First-principles data

We ran r2SCAN+rVV10 on F6 Hg3 Sb1 [P3̄m1] and found that its theoretical density is 7.86 g/cm³, its energy relative to the most stable decomposition products is 36 meV/atom, its cohesive energy is 2.83 eV/atom and its N(EF) is 0.09 per eV per atom.
When Bi1 Br6 Cs2 Li1 [Fm3̄m] is calculated with r2SCAN+rVV10, the theoretical density is 4.70 g/cm³, the energy relative to the most stable decomposition products is 1 meV/atom and the cohesive energy is 3.02 eV/atom.
When Ni1 P2 Zr2 [P6₃/mmc] is calculated with r2SCAN, the theoretical density is 6.27 g/cm³, the energy relative to the most stable decomposition products is -45 meV/atom, the cohesive energy is 5.98 eV/atom and the N(EF) is 0.15 per eV per atom.
When As2 Co1 Ni1 [Pnnm] is calculated with r2SCAN, the volume is 13.8 A^3/atom.
We ran HSE06 on F6 Pb1 Rb2 [P31c] and found that its computed band gap Eg is 5.63 eV.
When LaBi3S6 [P21/m] is calculated with r2SCAN+rVV10, the computed band gap Eg is 1.64 eV.
We ran evGW0 from PBE on Bi2OS2 [P4/nmm] and found that its lowest direct quasiparticle bandgap at the evGW₀ level is 1.27 eV. As measured, it has an optical gap of 0.99 eV (from a Tauc plot that assumes a direct transition, at an unstated temperature, by diffuse reflectance, on a powder).
When NbV2 [Fd-3m] is calculated with PBE, from the Fermi surface, the ⟨ħω_p⟩ is 3.14 eV.
We ran r2SCAN, of the electrons alone, at long wavelengths on F3 Hg1 Rb1 [P2₁/m] and found that its refractive index is 1.441 and its n_max − n_min is 0.051.
When Li4PdPt3H4 [P4/mmm] is calculated with vdW-DF-cx, the ΔHf is -0.41 eV/atom.
When Cr1 Li1 Na1 O4 [Imma] is calculated with r2SCAN, the volume is 11.1 A^3/atom.
We ran r2SCAN+rVV10 on Au4 Ba1 K1 [P6/mmm] and found that its theoretical density is 9.87 g/cm³, its energy relative to the most stable decomposition products is 40 meV/atom, its cohesive energy is 3.56 eV/atom and its N(EF) is 0.23 per eV per atom.
When Ce1 O6 Zr2 [Pca2₁] is calculated with r2SCAN, the theoretical density is 6.34 g/cm³ and the cohesive energy is 7.28 eV/atom.
When Ag1 Au1 Ga2 Te4 [I4̄] is calculated with r2SCAN, the magnetic moment is 0.00 μ_B/atom.
We ran r2SCAN+rVV10 on As2 La1 [P1] and found that its volume is 25.2 A^3/atom. Measurements on As2 La1 (Cc) find a volume of 24.90 Å³/atom (295 K, diffraction).
We ran r2SCAN+rVV10 on Ga2 Mg1 Te4 [I4̄] and found that its lowest optical phonon frequency at Γ is 59 cm^-1, its highest Γ-point phonon frequency including LO–TO splitting is 272 cm^-1 and its reciprocal effective permittivity for polarons (1/ε∞ − 1/ε0) is 0.0317.